Calculated properties

At the r2SCAN+rVV10 level, NbAl3O6 [P6_3/mmc] shows a theoretical density of 4.70 g cm⁻³ and a cohesive energy (E_coh) of 6.64 eV atom⁻¹.

According to PBEsol, HfP [P-6m2] has a net magnetization of 0.2 Bohr magnetons per atom.

According to PBEsol, Zr4Y2Li2NaN8 [P3m1] has an atomic volume of 12 Å^3/atom.

According to r2SCAN+rVV10, indium(III) selenide [Cc] has a shear modulus of 16 GPa and an elastic modulus (E) of 41 GPa.

According to r²SCAN, beta-sodium gallate has an atomic volume of 13 Å^3/atom. In experiments on it, the volume is 13.12 Å³/atom (diffraction).

According to r2SCAN, with independent particles, Sc3Bi2Ca3Se4 [P-3m1] (gap: HSE06, wavelength: 248, period: 100, width: 30, height: 150) has a real part of the film's complex refractive index at 248 nm of 2.35 and an Im(ñ) of the film at 248 nm of 1.55.

At the r²SCAN level, Rh3Ni2Y5(10-14) surface [R-3m] shows a surface energy of 1.3 J/m^2.

According to r2SCAN, with a whole hole, Ru3CuO12 [R3c] has a X-ray absorption cross section at the first maximum of the oxygen K edge in the full-core-hole approximation of 1.955 Mb, a full-core-hole first-peak position in O 1s XAS of 531.7 eV, a first inflection point of the O K-edge with a full core hole of 529.1 eV and an energy of the strongest O K-edge peak (full core hole) of 531.7 eV.

According to r²SCAN, Lu2CO [P4/mmm] has a degree of current spin polarization (negative when minority-spin dominated) of 0.00 %, a ħω_p (minimum over directions) of 2.85 eV, a maximum plasma frequency over all directions of 2.86 eV, a ρλ figure of merit of 44.3 10⁻¹⁶ Ω m², a resistivity × electron MFP, best axis of 43.9 10⁻¹⁶ Ω m² and a product of bulk resistivity and mean free path along the least favourable axis of 45.0 10⁻¹⁶ Ω m².

According to r2SCAN+rVV10, Sn3Ge4Si [Pmn2_1] has a formation energy from the elements of 0.0 eV atom⁻¹.

At the r²SCAN level, chalcopyrite AlGaAs2 shows a formation energy from the elements of -0.5 eV atom⁻¹.

At the r²SCAN level, the (10-14) surface of TaNbC2 [R-3m] shows a surface energy of 1.6 J/m^2.

At the MPB, on r2SCAN with the gap of HSE06 level, Nb2TiBi2Ba2O12 [Fmm2] shows a smallest centre-to-centre separation of a waveguide pair at λ = 450 nm of 593 nm.

According to r²SCAN, Bi5Mg6Ba3Sb [P-3m1] has a net magnetization of 0.0 Bohr magnetons per atom.

According to r2SCAN+rVV10, CdAl2SiN4 [Pnma] has a theoretical density of 4.60 g cm⁻³, an energy relative to competing phases of 50 meV atom⁻¹ and a cohesive energy (E_coh) of 5.29 eV atom⁻¹.

At the PBEsol level, WAlO4 [Pmn2_1] shows a formation energy from the elements of -2.4 eV atom⁻¹.

According to Meep, on r2SCAN with the gap of G0W0@r2SCAN, tetragonal platinum(II) sulfide (gap: G0W0, wavelength: 193, period: 100, width: 30, height: 150) has a wire-grid polarisation extinction ratio for 193 nm light of 40.0 dB and a wire grid polarizer transmission (193 nm) of 26 %.

At the r2SCAN+rVV10 level, SnTiCl6 [R3] shows a bulk modulus B0 of 20 GPa.

According to Boltzmann equation in PET-MAD, on a structure that the potential relaxed and DFT didn't, AlCdSbSe [R3m] (temperature: 300) has a relative coherence contribution to the lattice thermal conductivity at 300 K (BTE, machine-learned potential) of 0.74 %, a fraction of the scattering of heat-carrying phonons arising from four-phonon (4ph) processes at 300 K in a Boltzmann transport calculation with a machine learning interatomic potential (MLIP) of 19.3 %, a Λ at κ_cum/κL = 0.5 (MLP-based phonon BTE, 300 K) of 61.6 nm, a BTE-calculated a-axis lattice thermal conductivity κL at T = 300 K using a machine learning potential (MLP) of 8.37 W m-1 K-1, a MLIP-BTE κl ∥ b at 300 K of 8.37 W m-1 K-1 and a lattice thermal conductivity along the c axis at 300 K (BTE, MLIP) of 6.25 W m-1 K-1.

At the HSE06 level, Sr3Li4Ge2N6 [C2/m] shows a formation energy from the elements of -0.6 eV atom⁻¹.

At the phonons alone in r2SCAN, at 300 K level, GaRu3Y3 [Cmcm] shows an electron MFP at 300 K (r²SCAN, incl. SOC correction if any) of 3.6 nm and an intrinsic (phonon-limited) resistivity ρe-ph at T = 300 K (r²SCAN plus SOC correction, if any) of 72.26 μΩ·cm.

At the r²SCAN level, MoTiN2 [Pmmn] shows an atomic volume of 10 Å^3/atom.

According to r2SCAN+rVV10, InF2 [Fm-3m] has an atomic volume of 14 Å^3/atom.

According to strained cells' stresses (r2SCAN+rVV10), Sn3Zn2Te5 [R3m] (temperature: 600, bands: hse06, carriers: electrons, doping: 19) has a longitudinal elastic modulus (AMSET input) of 71 GPa.